{"formula": "trigonal RhV2S4Se2", "sg": "#156", "xc": "rMS-RPBEl", "remark": "doubtful: it includes the strain energy of another functional's geometry", "formation energy [eV/atom]": -0.51}
{"formula": "monoclinic WNiO4", "sg": "#13", "case": "uniaxial strain ε = +3% along [010]", "xc": "DFT-PBEsol", "hole mass (harmonic mean over directions) [m_e]": 1.042, "largest spin moment on one atom [μB]": 1.515, "energy relative to the unstrained cell [meV/atom]": 5.028, "uniaxial stress, positive in tension [GPa]": 5.322, "expt.": "WNiO4 (P2/c): ordered moment = 2.25 μB (for Ni, by neutron diffraction, on a single crystal)"}
{"formula": "Ta3NbRu2", "sg": "C2/m", "xc": "DFT-PBEsol", "bulk modulus [GPa]": 247}
{"formula": "A15 V3Pb", "sg": "Pm-3n", "xc": "DFT-r2SCAN", "density [g/cm³]": 9.617, "mean distance to the nearest neighbour [Å]": 2.569, "lattice constant a [Å]": 4.991, "mean distance from the Pb site to its 12 nearest neighbours [Å]": 2.790, "expt.": "a = 4.937 Å (A15)"}
{"formula": "tetragonal Zr3Mg5", "sg": "#139", "xc": "DFT-HSE06", "formation energy [eV/atom]": 0.11}
{"formula": "triclinic C4H15B11Br6Pb", "sg": "#2", "xc": "mTASK", "theoretical smallest direct gap [eV]": 5.106}
{"formula": "β-BeO", "case": "+1% isotropic strain within the (001) plane", "xc": "DFT-PBEsol", "remark": "without LO-TO splitting", "highest zone-center phonon frequency [cm-1]": 961, "expt.": "unstrained BeO (bromellite, P63mc): highest zone-centre phonon = 1097 cm⁻¹ (Raman)"}
{"formula": "tetragonal Ru2Sr3Se7", "sg": "#139", "xc": "DFT-r2SCAN", "volume [Å³/atom]": 24.7}